Calculations on In2GaAs2Sb (space group P3m1) with DFT (PBE) yield a mass per unit volume of 5.276 g/cc, a nearest-neighbor distance averaged over all atoms of 2.659 Å, a lattice constant a of 4.383 Å, a unit cell dimension c of 10.80 Å and an average of the 4 shortest interatomic distances from the As site of 2.662 Å.
Experimentally, unstrained NiO (R-3m) has a band gap of 4.0 eV (powder, O K-edge x-ray emission and absorption). Calculations on NiO (space group #131) (under uniaxial strain of +2% in the [100] direction) with HSE06 hybrid DFT yield a calculated lowest direct band-gap energy E_dir of 2.273 eV.
Calculations on Cd2ZnMg3S3Se3 (space group #8) (under uniaxial strain of +3% in the [010] direction) with r2SCAN meta-GGA yield a lattice constant a of 7.025 Å, a b-axis lattice constant of 12.74 Å, a unit cell dimension c of 7.004 Å, a mass per unit volume of 3.881 g/cc, a nearest-neighbor distance averaged over all atoms of 2.463 Å and a minimum distance from S to its nearest neighbors of 2.372 Å.
With DFT (PBEsol), we obtain for Ti2SrBaO6 (space group #225) (biaxially strained by -1% in the (111) plane) a lattice constant a of 7.848 Å, a mass per unit volume of 5.726 g/cc, a nearest-neighbor distance averaged over all atoms of 2.122 Å, a minimum distance from Ti to its nearest neighbors of 1.962 Å, a maximum distance from Ti to its first-shell neighbors of 1.962 Å and a perpendicular strain ε⊥ along the (111) normal of 0.605 %.